{"formula": "rock-salt gallium nitride", "xc": "PBE0@PBE", "calculated bandgap energy [eV]": 2.6, "lab value": "GaN (2H, P63mc): band gap 3.39 eV (300 K)"}
{"formula": "Sr2ZrSnO6", "sg": "I4/m", "case": "-1.6% uniaxial strain along [001]", "xc": "HSE06@PBE", "calculated bandgap energy [eV]": 6.2}
{"formula": "CdO6SiTi2", "sg": "#164", "xc": "DFT-PBE", "calculated bandgap energy [eV]": 0.0}
{"formula": "defect chalcopyrite zinc gallium selenide", "case": "+2% biaxial strain in the (001) plane", "xc": "HSE06@PBE", "calculated bandgap energy [eV]": 2.1, "lab value": "unstrained ZnGa2Se4 (defect chalcopyrite, I-4): band gap 2.2 eV (298 K, approximate)"}
{"formula": "BaO6SnZr2", "sg": "#25", "xc": "HSE06@PBE", "calculated bandgap energy [eV]": 4.2}
{"formula": "cubic perovskite strontium titanate", "xc": "GW (G₀W₀@LDA)", "calculated bandgap energy [eV]": 3.3, "lab value": "band gap 3.1 eV (cubic perovskite)"}
{"formula": "SrAg2As2", "sg": "P4/nmm", "xc": "WC", "calculated bandgap energy [eV]": 0.0}
{"formula": "ScAlO3 (scandium aluminate)", "sg": "#155", "case": "-0.75% biaxial strain in the (10-10) plane", "xc": "LAK", "calculated bandgap energy [eV]": 5.1}
{"formula": "La2O3 (lanthanum oxide)", "sg": "#191", "case": "started as P321", "xc": "DFT-HSE06", "calculated bandgap energy [eV]": 2.8, "lab value": "La2O3 (P-3m1): band gap 6.0 eV (indirect, approximate)"}
{"formula": "Hf3TiO8", "sg": "P-4m2", "case": "on the lattice of Hf3ZrO8", "xc": "DFT-PBEsol", "calculated bandgap energy [eV]": 2.2}
{"formula": "ordered Sn0.5Si0.5O2", "sg": "#7", "xc": "TPSS", "calculated bandgap energy [eV]": 2.7}
{"formula": "Si8W3Zr", "sg": "#38", "xc": "DFT-PBE", "calculated bandgap energy [eV]": 0.0}
{"formula": "AsMgNa", "sg": "#129", "case": "-0.75% uniaxial strain along [001]", "xc": "HSE06@PBE", "calculated bandgap energy [eV]": 1.7}
{"formula": "spinel zinc indate", "case": "-1.2% uniaxial strain along [001]", "xc": "WC", "calculated bandgap energy [eV]": 1.2}
{"formula": "SSeSn", "case": "nanosheet, -0.8% biaxial strain in its plane", "xc": "DFT-HSE06", "calculated bandgap energy [eV]": 1.7}
{"formula": "anatase-type SnO2", "sg": "I41/amd", "case": "on the lattice of ZrO2", "xc": "DFT-PBEsol", "remark": "doubtful: the pseudopotential, basis or grid may have caused an error", "calculated bandgap energy [eV]": 1.0, "lab value": "unstrained SnO2 (P42/mnm): band gap 3.6 eV (300 K, optical)"}
{"formula": "HfNbO8Zr2", "sg": "#8", "xc": "DFT (LDA)", "calculated bandgap energy [eV]": 0.0}
{"formula": "MgS", "sg": "P63mc", "case": "+3% biaxial strain in the (0001) plane", "xc": "HSE06@PBE", "calculated bandgap energy [eV]": 4.1}
{"formula": "ordered Ge1.5Si1.5N4", "sg": "#6", "case": "+1.5% uniaxial strain along [100], other dimensions held", "xc": "HSE06@PBE", "calculated bandgap energy [eV]": 4.7}
{"formula": "NiPdSi", "sg": "#156", "case": "+0.5% uniaxial strain along [1-100]", "xc": "AM05+SOC", "calculated bandgap energy [eV]": 0.0}
{"formula": "Al2O6SrZr", "sg": "#155", "case": "at 6 GPa", "xc": "DFT-HSE06", "calculated bandgap energy [eV]": 5.1}
{"formula": "C3GeO8", "sg": "#5", "case": "+1.5% biaxial strain in the (001) plane", "xc": "DFT (LDA)", "calculated bandgap energy [eV]": 4.2}
{"formula": "PtWSe4", "sg": "P2/m", "xc": "DFT-PBE", "calculated bandgap energy [eV]": 0.0}
{"formula": "As2CaCd2", "sg": "#164", "case": "-1.5% biaxial strain in the (0001) plane", "xc": "GW (G₀W₀@PBE)", "calculated bandgap energy [eV]": 0.6}
{"formula": "O24Ti11V", "sg": "#25", "xc": "DFT-PBE", "calculated bandgap energy [eV]": 0.2}
{"formula": "Ni4Pd3", "sg": "#166", "case": "spins ferromagnetic", "xc": "DFT-PBE", "calculated bandgap energy [eV]": 0.0}
{"formula": "ZrSn3S8", "sg": "Pm", "xc": "DFT (LDA)", "remark": "doubtful: the gap is so narrow that the bands may be crossed or inverted", "calculated bandgap energy [eV]": 0.0}
{"formula": "Bi2GaO6Sc", "sg": "#146", "case": "-0.5% uniaxial strain along [0001]", "xc": "B3LYP", "calculated bandgap energy [eV]": 4.7}
{"formula": "IrPtTaW", "sg": "#25", "xc": "PW91", "calculated bandgap energy [eV]": 0.0}
{"formula": "Al3As2Sb", "sg": "#119", "xc": "HSE06@PBE", "calculated bandgap energy [eV]": 1.8}
{"formula": "BrCrLiP", "sg": "#156", "case": "+4.5% biaxial strain in the (0001) plane", "xc": "rSCAN", "calculated bandgap energy [eV]": 0.3}
{"formula": "O6Pb2SnTi", "sg": "#123", "case": "at 15 GPa", "xc": "DFT-PBEsol", "calculated bandgap energy [eV]": 1.8}